DFT results

Calculations on the strontium titanium hafnium oxide Sr3Ti2HfO9 [P4/mmm] with GGA-PBE yield a density of 5.818 g/cm³, a mean distance to the nearest neighbour of 2.141 Å, a lattice constant a of 4.028 Å, a lattice constant c of 11.98 Å and a mean distance from the Hf site to its 6 nearest neighbours of 2.046 Å.

Calculations on AsF4I [P4/nmm] with PBE+D3(BJ) yield a density of 3.636 g/cm³, a mean distance to the nearest neighbour of 1.986 Å, a lattice constant a of 7.286 Å, a lattice constant c of 4.781 Å and a mean distance from the As site to its 4 nearest neighbours of 1.789 Å.

Calculations on LiNa2AsO4 [P-6m2] with GGA-PBE yield a density of 3.280 g/cm³, a mean distance to the nearest neighbour of 1.975 Å, a lattice constant a of 3.479 Å, a lattice constant c of 9.266 Å and a mean distance from the As site to its 5 nearest neighbours of 1.884 Å.

Calculations on the tin silicide Sn5Si9 [R3m] with GGA-PBEsol yield a density of 4.040 g/cm³, a mean distance to the nearest neighbour of 2.475 Å, a lattice constant a of 4.123 Å, a lattice constant c of 70.88 Å and a mean distance from the Sn site to its 4 nearest neighbours of 2.564 Å.

With GGA-PBEsol, we obtain for the lithium tantalum niobium sulfide Li2TaNbS6 [R-3] a density of 4.324 g/cm³, a mean distance to the nearest neighbour of 2.430 Å, a lattice constant a of 6.217 Å, a lattice constant c of 16.52 Å and a mean distance from the S site to its 3 nearest neighbours of 2.441 Å.

Calculations on the hafnium niobium oxide HfNbO4 [P21/c] with GGA-PBE yield a density of 7.449 g/cm³, a mean distance to the nearest neighbour of 2.060 Å, a lattice constant a of 5.778 Å, a lattice constant b of 4.859 Å, a lattice constant c of 5.837 Å and a β of the conventional cell of 114.1 °.

Calculations on wurtzite InSb with GGA-PBE yield a density of 5.382 g/cm³, a mean distance to the nearest neighbour of 2.870 Å, a lattice constant a of 4.679 Å, a lattice constant c of 7.699 Å and a mean distance from the Sb site to its 4 nearest neighbours of 2.873 Å. Measurements on InSb (F-43m) find a density of 5.78 g/cm³ (300 K). Measurements on InSb (P63mc) find a = 4.571, c = 7.522 Å (nanostructure, X-ray diffraction).

Calculations on K2PbIF6 [Fm-3m] with r²SCAN yield a density of 3.607 g/cm³, a mean distance to the nearest neighbour of 2.457 Å, a lattice constant a of 9.896 Å and a mean distance from the I site to its 6 nearest neighbours of 2.851 Å.

Calculations on the strontium tin titanium oxide Sr3SnTi2O9 [P4/mmm] with GGA-PBE yield a density of 5.383 g/cm³, a mean distance to the nearest neighbour of 2.140 Å, a lattice constant a of 4.002 Å, a lattice constant c of 11.97 Å and a mean distance from the Sr site to its 12 nearest neighbours of 2.827 Å.

Calculations on intermetallic Co3Ru [P-6m2] with GGA-PBEsol yield a density of 10.24 g/cm³, a mean distance to the nearest neighbour of 2.456 Å, a lattice constant a of 2.554 Å, a lattice constant c of 7.974 Å and a mean distance from the Ru site to its 12 nearest neighbours of 2.540 Å.

Calculations on Au2K2I3Cl3 [Fmm2] with GGA-PBE yield a density of 4.189 g/cm³, a mean distance to the nearest neighbour of 2.674 Å, a lattice constant a of 11.40 Å, a lattice constant b of 11.50 Å, a lattice constant c of 11.61 Å and a mean distance from the K site to its 12 nearest neighbours of 4.055 Å.

With GGA-PBE, we obtain for CoPtFe2 [P2/m] a density of 11.85 g/cm³, a mean distance to the nearest neighbour of 2.618 Å, a lattice constant a of 4.519 Å, a lattice constant b of 2.650 Å, a lattice constant c of 4.533 Å and a β of the conventional cell of 109.3 °.